Calculated properties

DFT (PBE) run on trigonal Hf1 N3 V1 Zr1 in P3m1, trigonal (remark: doubtful) finished: enthalpy of formation = -1.41 eV atom⁻¹
PBE0@PBE run on γ-gallium(II) selenide in R3m, rhombohedral finished: calculated bandgap = 1.95 eV [measured: band gap 2.1 eV (Photoluminescence)]
DFT (PBEsol) run on orthorhombic As9 Ba7 Ga4 in Pmmn, orthorhombic finished: enthalpy of formation = -0.92 eV atom⁻¹
PET-OMAD-S+D3(BJ) (machine-learned potential) run on monoclinic Bi3 Sb1 Se3 Te3 in Pm, monoclinic (remark: without LO-TO splitting) finished: ω_max(Γ) = 170 cm^-1
DFT (PBEsol) run on CuZn2GaS4 in I-42m, Ag substituting for Zn, 1 in 8 finished: substitution energy = 1.87 eV
DFT (PBEsol) run on SnGeSi2O8 in Pm finished: directionally averaged hole effective mass (harmonic mean) = 1.368 m0, energy of mixing ΔE_mix (reference states: GeSiO4 and SnSiO4, both in space group Pmn21) = 14.87 meV/atom
DFT (PBE) run on orthorhombic copper disulphide (100) in Pnnm, orthorhombic, 4.7-Å-thick slab finished: workfunction = 5.22 eV
DFT (PBEsol) run on Cd2HgTe3 in I-4m2, neutral Hg vacancy, 30-atom cell finished: mean outward NN displacement Δr around the defect = -0.317 angstrom, maximum host-atom displacement = 0.318 angstrom